compound	symmetry	system	theory	remark	result	expt.
Ga2AlP2As	P3m1, trigonal	Si atom occupying a P lattice site (SiP) (next to 3 Al and 1 Ga), 1 out of 8	HSE	-	calculated widest gap near the Fermi level 1.631 eV; calculated gap between filled and empty levels 0.000 eV	-
baddeleyite-type TiO2(001) surface	-	t_film = 12.3 Å	GGA-PBE	-	ionization potential 7.58 eV	TiO2 (P42/mnm): ionisation energy 7.57 eV (single crystal, (001) face, UPS work function plus XPS valence-band edge)
InGa4As5	Imm2	(100) surface, 8.3 Å film	GGA-PBE	-	surface energy 0.52 J/m²	-
SrAg2Hg(001) surface	Cmcm, orthorhombic	t_film = 3.8 Å	r²SCAN	doubtful: it includes the strain energy of another functional's geometry	surface energy 0.77 J/m²	-
orthorhombic ZrRuP	-	-	PET-MAD-S 1.6 (machine-learned potential)	-	volume 15.3 Å³ per atom	-
TiNbO4(010) surface	Cmmm, orthorhombic	t_film = 6.8 Å	GGA-PBE	-	work function 4.31 eV	-
Ge2NCl	Pmn21, orthorhombic	isolated sheet, layer count 2	HSE06@PBE	-	electron affinity 4.38 eV	-
RuIrGe2	Pmn21, orthorhombic	-	GGA-PBEsol	-	volume 14.7 Å³ per atom	-
NiAs-type CrTe(11-20) surface	P63/mmc, hexagonal	t_film = 8.3 Å	WC	-	net magnetic moment 2.00 μB per atom	-
Zr4C3N	Pm-3m, cubic	neutral N-on-C antisite defect (NC), supercell of 32 atoms	GGA-PBEsol	-	density of states within about 0.4 eV of the Fermi level 0.218 states/eV per atom	-
ordered In0.5Ga0.5Se	R3m, rhombohedral	isolated sheet, layer count 4	PBE+D3(BJ)	-	calculated band gap 0.55 eV	-
Ni2Cu3	C2/m, monoclinic	-	GGA-PBE	-	shear modulus (Hill average) 61.29 GPa; Young's modulus (Hill average) 163.9 GPa; Poisson's ratio (Hill average) 0.337; longitudinal speed of sound in a polycrystal 5.275 km/s; transverse speed of sound in a polycrystal 2.617 km/s; elastic Debye temperature 388.2 K	-
GeSi2C2Sn	Cm, monoclinic	neutral Ge monovacancy (VGe), 36-atom supercell, elemental reference states	LAK	doubtful: it includes the strain energy of another functional's geometry	formation energy 1.02 eV	-
FePtNi	Imm2, orthorhombic	-	GGA-PBE	-	formation energy -0.17 eV per atom	-
MoW2Te6	-	isolated sheet	RPBE	-	electron affinity 3.44 eV	-
SrBr2(100) surface	Pnma, orthorhombic	t_film = 11.5 Å	GGA-PBEsol	doubtful: it includes the strain energy of another functional's geometry	surface energy 0.15 J/m²	-
NiRhCuAl	Pmm2	(110) surface, 4.3 Å film	GGA-PBE	doubtful: it includes the strain energy of another functional's geometry	surface energy 1.34 J/m²	-
LaGa2	P6/mmm, hexagonal	-	GGA-PBE	-	lattice constant a 4.347 Å; lattice constant c 4.454 Å; density 6.341 g/cm³; mean distance to the nearest neighbour 2.792 Å; shortest distance between two atoms 2.510 Å	a = 4.32, c = 4.427 Å (C32)
Ga2AsBi	R3m	(11-20) surface, 4.2 Å film	GGA-PBEsol	-	surface energy 0.38 J/m²	-
CsCl-type CsI	Pm-3m	(110) surface, 16.5 Å film	HSE06@PBE	-	ionization potential 5.61 eV	CsI (Pm-3m): ionisation energy 6.45 eV (photoelectric threshold)
beta-GaSe	P63/mmc, hexagonal	Bi atom occupying a Se lattice site (BiSe), 6.25% Bi-doped, under -0.8% (0001) epitaxial strain	PBE+D3(BJ)	-	lattice constant a 3.737 Å; lattice constant c 16.45 Å; mean distance from the doped site to its 3 nearest neighbours 2.753 Å; change in volume per atom 2.344 %	-
Cs2GeCl6	Fm-3m	(111) surface, 11.8 Å film	revPBE	-	ionization potential 6.50 eV	-
Cr3Si	Fm-3m	Mo substituting for Cr (next to 4 Cr and 4 Si), 1 in 24	SCAN	doubtful	density of states within about 0.4 eV of the Fermi level 0.457 states/eV per atom; spin polarisation near the Fermi level -87.24 %; net spin moment of the cell 16.01 μB; largest spin moment on one atom 1.949 μB	-
RbC8(10-10) surface	P6/mmm, hexagonal	t_film = 8.6 Å	LDA	-	work function 2.83 eV	-
greenockite (CdS)	-	(10-10) face, t_film = 10.9 Å	GGA-PBE	-	electron affinity 4.50 eV	CdS (P63mc): electron affinity 4.5 eV (approximate value)
InAl2N3	P3m1, trigonal	Pb atom occupying an Al lattice site (PbAl) (site 2 of 4), 6.25% Pb-doped	r²SCAN	-	calculated widest gap near the Fermi level 0.720 eV; calculated gap between filled and empty levels 0.000 eV	-
Ti2CTe2	I4/mmm	-	rVV10	-	density of states within about 0.2 eV of the Fermi level 0.926 states/eV per atom	-
SnPb3Se2Te2(100) surface	C2/m, monoclinic	t_film = 7.2 Å	GGA-PBEsol	-	surface energy 0.44 J/m²	-
Sn4S5Te3	Cm	-	SevenNet-l3i5 (machine-learned potential)	-	volume 28.6 Å³ per atom	-
Janus SnSSe	P3m1, trigonal	isolated sheet, 1 layer thick	revPBE+D3(BJ)	doubtful	ionization potential 5.89 eV	-
HfO2(100) surface	P42/nmc, tetragonal	t_film = 7.1 Å	PBE0@PBE	-	calculated band gap 6.26 eV	bulk HfO2 (phase not stated): band gap 5.68 eV (approximate value)
ordered GaSb0.75As0.25	P-43m, cubic	-	TPSS	doubtful: it includes the strain energy of another functional's geometry	energy of mixing from GaAs and GaSb in the F-43m structure 20.80 meV/atom	-